| Compound | Space group | System | Method | Remark | Result | experimental value |
|---|---|---|---|---|---|---|
| La3MnNi2Si7 | Amm2 | - | PBE | - | net magnetization 0.00 Bohr magnetons per atom | - |
| Li$_{2}$MnN$_{2}$ | P$\bar{3}$m1, trigonal | -1.5% uniaxial strain along [1-100] | r2SCAN | - | net magnetization 0.60 Bohr magnetons per atom | - |
| GaAlN$_{2}$ | P3m1, trigonal | -2.25% uniaxial strain along [0001] | PET-OMat-S (machine-learned potential) | - | average volume per atom 11.0 Å3/atom | - |
| SnSiO$_{4}$ | P2, monoclinic | - | r2SCAN | doubtful: it includes the strain energy of another functional's geometry | formation energy per atom -2.25 eV per atom | - |
| PdCoGe2 | Pmm2 | - | MACE-MPA-0 (machine-learned potential) | - | lowest Γ-point phonon frequency excluding acoustic modes (imaginary reported as negative) 88.33 cm⁻¹ | - |
| AuAg3In | R3m | +3% biaxial strain in the (0001) plane, other dimensions held | LDA | - | mean density of states in a window of roughly ±0.2 eV centred on E$_{F}$ 0.302 states/eV per atom | - |
| Ni$_{4}$GeSi$_{3}$ | R3, rhombohedral | -2.25% biaxial strain in the (10-10) plane, other dimensions held | PBE | - | calculated electronic band gap 0.00 eV | - |
| Ti$_{4}$ZnSnN$_{2}$ | P$\bar{6}$m2, hexagonal | +0.5% biaxial strain in the (0001) plane | PET-OMAD-S (machine-learned potential) | - | strain-induced change in total energy 0.573 meV/atom; avg. in-plane stress (+ = tension) 1.348 GPa | - |
| Cd$_{2}$NF | P$\bar{3}$m1, trigonal | on the lattice of Ca2NF | LDA | - | mean density of states in a window of roughly ±0.2 eV centred on E$_{F}$ 0.194 states/eV per atom; Fermi velocity averaged over the Fermi surface 2.060 10⁵ m/s | - |
| c-BP | - | -1% uniaxial strain along [110] | CHGNet 0.3.0 (machine-learned potential) | - | average volume per atom 11.7 Å3/atom | unstrained BP (F-43m): volume 11.77 Å³/atom (diffraction) |
| ZrWTe$_{8}$ | P422, tetragonal | - | WC | - | lowest Γ-point phonon frequency excluding acoustic modes (imaginary reported as negative) 56.22 cm⁻¹ | - |
| In$_{2}$HfMnSi$_{2}$ | P$\bar{3}$m1, trigonal | - | PW91 | - | mean density of states in a window of roughly ±0.2 eV centred on E$_{F}$ 0.654 states/eV per atom; spin polarisation of the electronic states near the Fermi level -30.80 %; maximum site-projected spin moment 3.325 μB | - |
| GeSi$_{3}$ | R3m, rhombohedral | - | HSE06@PBE | - | calculated electronic band gap 1.10 eV | - |
| stannite Cu2CdSnS4 | I-42m | - | PBEsol | - | average volume per atom 20.8 Å3/atom | - |
| AlInN$_{2}$ | P3m1, trigonal | - | GW (G0W0 from PBE) | - | calculated smallest direct gap 1.803 eV | Al0.5In0.5N (alloy, wurtzite, P63mc): optical gap 2.56 eV (film, sputtered on sapphire, degenerate n-type 10^20-10^21 cm-3, Burstein-Moss shifted) |
| alpha-CsCl | Pm$\bar{3}$m, cubic | +1.5% biaxial strain in the (001) plane | HSE06 | - | calculated electronic band gap 6.52 eV | unstrained CsCl (Pm-3m): band gap 8.4 eV (approximate, exciton absorption not clearly separated, optical absorption) |